{"formula": "Al₂B₃N₅", "sg": "R3m", "case": "(0001) plane strained biaxially by -0.75%", "xc": "r²SCAN", "calculated minimum direct band gap [eV]": 4.336}
{"formula": "kawazulite (Bi₂Te₂Se)", "case": "shear strain of +5.4% between the [112̄0] and [11̄00] directions", "expt.": "unstrained Bi2Te2Se (kawazulite, rhombohedral tetradymite-type, R-3m): band gap 0.3 eV (single crystal, 295 K, infrared reflectance with Kramers-Kronig analysis)", "xc": "GW (G₀W₀@r2SCAN)", "calculated minimum direct band gap [eV]": 0.543}
{"formula": "In₂SSe₂", "sg": "Imm2", "xc": "HSE06", "calculated minimum direct band gap [eV]": 1.809}
{"formula": "PbBrI", "sg": "R-3m", "xc": "LDA", "calculated minimum direct band gap [eV]": 2.003}
{"formula": "MgZn₅CdSe₇", "sg": "Cm", "xc": "GW (G₀W₀@r2SCAN)", "calculated minimum direct band gap [eV]": 2.503}
{"formula": "HgPtCl₆", "sg": "C2/m", "case": "-1.5% axial strain in the [001] direction", "xc": "RS-DDH", "calculated minimum direct band gap [eV]": 3.144}
{"formula": "NaLiSn2Cl6", "sg": "R3", "xc": "HSE06", "calculated minimum direct band gap [eV]": 4.721, "orientationally averaged effective hole mass (harmonic average) [m₀]": 2.663, "Voigt–Reuss–Hill shear modulus [GPa]": 4.24, "Young's modulus E in the Hill approximation [GPa]": 10.88, "elastic tensor component C11 [GPa]": 18.08, "elastic tensor component C12 [GPa]": 9.58}
{"formula": "Cd5HgO6", "sg": "C2/m", "xc": "HSE06", "remark": "doubtful", "calculated minimum direct band gap [eV]": 0.325}
{"formula": "LiScSn₂O₆", "sg": "R3", "case": "-2.4% axial strain in the [0001] direction", "xc": "HSE06", "calculated minimum direct band gap [eV]": 4.677, "E_strained − E_unstrained [meV/atom]": 4.149, "longitudinal stress in uniaxial tension (+) or compression (−) [GPa]": -4.824}
{"formula": "BiAlTe₃", "sg": "P2₁/m", "xc": "SCAN", "calculated minimum direct band gap [eV]": 0.247}
{"formula": "S", "sg": "P3221", "case": "+3.6% shear strain between [1-100] and [11-20]", "xc": "HSE06+D3", "calculated minimum direct band gap [eV]": 3.637, "E_strained − E_unstrained [meV/atom]": 0.419, "shear stress τ [GPa]": 0.124}
{"formula": "Au₂Al₂Se₃Te", "sg": "C2", "xc": "HSE06", "calculated minimum direct band gap [eV]": 1.917}
{"formula": "B3NP2", "sg": "Imm2", "case": "+3.6% uniaxial strain along [001], other dimensions held", "xc": "evGW@r2SCAN", "calculated minimum direct band gap [eV]": 2.273}
{"formula": "Ba₄SbTe₂I", "sg": "I4/mmm", "xc": "HSE06", "calculated minimum direct band gap [eV]": 1.278}
{"formula": "Al₄P₂AsSb", "sg": "Amm2", "case": "(001) plane strained biaxially by -0.75%", "xc": "MGGAC", "calculated minimum direct band gap [eV]": 1.382}
{"formula": "RbCdGaBr6", "sg": "P312", "case": "on the lattice of RbCdInBr6", "xc": "GGA-PBEsol", "calculated minimum direct band gap [eV]": 2.425}
{"formula": "SnSe₂", "sg": "C222₁", "expt.": "SnSe2 (CdI2 type, P-3m1): smallest direct gap 1.62 eV (single crystal, 300 K, forbidden direct transitions, optical absorption edge)", "xc": "DD-r2SCANH", "calculated minimum direct band gap [eV]": 2.160}
{"formula": "ScTaO₄", "sg": "C2/m", "xc": "DD-RSH-CAM", "calculated minimum direct band gap [eV]": 7.455}
{"formula": "GaAl₂N₃", "sg": "P6₃mc", "expt.": "GaAl2N3 (alloy, P63mc): band gap 4.87 eV (film, optical transmittance and reflectance)", "xc": "HSE06", "calculated minimum direct band gap [eV]": 4.582}
{"formula": "tetragonal BaO₂", "sg": "I4/mmm", "xc": "GLLB-SC", "calculated minimum direct band gap [eV]": 5.436}
{"formula": "Ga₂AlP₃", "sg": "P3m1", "xc": "optB88-vdW", "calculated minimum direct band gap [eV]": 1.462}
{"formula": "MgZrO₃", "sg": "R3̄", "xc": "r2SCANh", "calculated minimum direct band gap [eV]": 6.018}
{"formula": "Na₂CuAg₃Cl₆", "sg": "C2", "case": "(100) plane strained biaxially by -3.6%", "xc": "HSE06", "calculated minimum direct band gap [eV]": 2.704}
{"formula": "MgCd₂S₃", "sg": "P3̄m1", "case": "+4.5% biaxial strain in (0001), no Poisson relaxation", "xc": "HSE06", "calculated minimum direct band gap [eV]": 2.358}